Calculated properties

When face-centered cubic strontium is calculated with HSE06+D3, the magnetic moment per atom is 0.16 Bohr magnetons per atom. When monoclinic Pb₃BiP₃O₁₂ (Cc, no. 9) is calculated with r2SCAN+D4, the cell length a is 10.425 Å, the b is 14.713 Å, the c lattice constant is 9.007 Å and the lattice parameter β is 125.24 deg. We ran DD-r2SCANH with spin-orbit coupling on triclinic Nb₂Tl₄S₁₁ (P-1, no. 2) (r2SCAN+rVV10 optimized structure) and found that its theoretical band gap is 2.02 eV. When rock salt hafnium carbide (Fm-3m, no. 225) is calculated with HSEsol, the C33 is 560 GPa, the C44 is 197 GPa and the C66 is 197 GPa. When it is measured, the C44 is 180 GPa. We ran revPBE on jeppeite (K2Ti6O13) (C2/m) and found that its ΔHf is -2.78 eV/atom. When hexagonal In₂SrAs₂ (P6₃/mmc, no. 194) is calculated with optB86b-vdW, the C33 is 85.9 GPa, the C44 is 27.2 GPa and the C66 is 30.9 GPa. We ran vdW-DF3-opt2 on α-hafnium and found that its cell length a is 3.168 Å and its c lattice constant is 5.015 Å. Measurements on it find a = 3.195, c = 5.051 Å (α). When NaCl-type sodium iodide (r2SCAN+rVV10 optimized structure) is calculated with r2SCAN+rVV10 with independent particles and r2SCAN+rVV10's gap, where absorption reaches 1 per μm, the theoretical Eg (optical) is 4.48 eV. Experimentally, it has a band gap of 5.9 eV. When rhombohedral potassium iodate is calculated with HSE06+D3, the electronic part of the relative permittivity (εel) is 3.37. When rock-salt BaO (Fm-3m) is calculated with B3LYP, the V/N is 21.9 Å³ per atom. When cubic silicon tetraiodide (Pa-3, no. 205) is calculated with HSE06+D3, the cell length a is 11.635 Å. In the lab, it shows a = 11.99 Å (cubic, X-ray diffraction). We ran r2SCAN0 on rock salt strontium selenide (Fm-3m, no. 225) (r2SCAN+rVV10 optimized structure) and found that its theoretical smallest direct gap is 4.68 eV. In the lab, it shows a smallest direct gap of 4.47 eV (NaCl type, single crystal, 2 K, direct gap at X point). We ran r2SCAN0 on AlB2-type holmium diboride and found that its cell length a is 3.273 Å and its c lattice constant is 3.814 Å. As measured, it has a = 3.281, c = 3.811 Å (hexagonal). We ran PBE0 on Ca5(PO4)3F (P63/m) and found that its V/N is 12.5 Å³ per atom. Experiment gives it a volume of 12.50 Å³/atom (diffraction). We ran revPBE on AgIO3 (Pca21) and found that its V/N is 19.3 Å³ per atom. When it is measured, the volume is 15.94 Å³/atom (diffraction). We ran RPBE on NaYbS2 (R-3m) and found that its ΔHf is -1.50 eV/atom. When rock-salt NaBr (Fm-3m) is calculated with DFT (PBEsol), the zone-center TO phonon frequency is 136 1/cm. When NaBr (Fm-3m) is measured, the zone-centre TO phonon is 134 cm⁻¹ (infrared reflectivity oscillator fit). We ran r2SCANh on tetragonal lanthanum copper oxytelluride (P4/nmm, no. 129) and found that its V/N is 20.5 Å³ per atom. When tetragonal neodymium tetraboride (P4/mbm, no. 127) is calculated with DFT-LDA, the V/N is 10.3 Å³ per atom. As measured, it has a volume of 10.56 Å³/atom (diffraction). We ran HSEsol on LiNO3 (R-3c) and found that its theoretical band gap is 5.26 eV. When orthorhombic bismuth oxyiodate (Pca2₁, no. 29) (r2SCAN+rVV10 optimized structure) is calculated with QSGW, the theoretical smallest direct gap is 4.99 eV. When orthorhombic Pb₃B₃O₁₀N (Pnma, no. 62) is calculated with optB88-vdW, the V/N is 13.7 Å³ per atom. Experimentally, it has a volume of 13.46 Å³/atom (293 K, diffraction). We ran r2SCAN+D4 on beryllonite (sodium beryllium phosphate) (P2₁/c, no. 14) and found that its ΔHf is -2.71 eV/atom. We ran r2SCAN+rVV10 on hcp magnesium (remark: without LO-TO splitting) and found that its highest-frequency Γ mode without LO–TO splitting is 266 1/cm. In experiments on it, the highest zone-centre phonon is 7.23 THz (hcp, 290 K, Γ3+ mode, from force-constant fit to measured phonon data).